Calculated properties

[PET-MAD-S 1.6+D3(BJ) (machine-learned potential)] WSTe, freestanding sheet, both in-plane lattice constants changed by -0.5% (remark: without LO-TO splitting): highest phonon wavenumber at q = 0 (without LO–TO splitting) = 384 1/cm
[PET-MAD-S 1.6 (machine-learned potential)] CsCl-type RuSi (remark: without LO-TO splitting): highest phonon wavenumber at q = 0 (without LO–TO splitting) = 246 1/cm
[PET-OMAD-S (machine-learned potential)] GaIn3Te3Se (Immm, No. 71) (remark: without LO-TO splitting): highest phonon wavenumber at q = 0 (without LO–TO splitting) = 139 1/cm
[PET-OMAD-S (machine-learned potential)] cubic GaN, uniaxial [001] strain of +0.8% (remark: without LO-TO splitting): highest phonon wavenumber at q = 0 (without LO–TO splitting) = 530 1/cm [observed: unstrained GaN (F-43m): highest zone-centre phonon = 552 cm⁻¹]
[PBE] Na2SnMoO6 (R-3) (remark: without LO-TO splitting): highest phonon wavenumber at q = 0 (without LO–TO splitting) = 830 1/cm
[MACE-MPA-0 (machine-learned potential)] CuSrSb (P6_3/mmc, No. 194) (remark: without LO-TO splitting): highest phonon wavenumber at q = 0 (without LO–TO splitting) = 162 1/cm
[r2SCAN] HfIn2MgO6 (P-3m1, No. 164), uniaxial [11-20] strain of +1.5% (remark: without LO-TO splitting): highest phonon wavenumber at q = 0 (without LO–TO splitting) = 686 1/cm
[SevenNet-0+D3(BJ) (machine-learned potential)] HfGe2SiO8 (C2/m, No. 12) (remark: without LO-TO splitting): highest phonon wavenumber at q = 0 (without LO–TO splitting) = 812 1/cm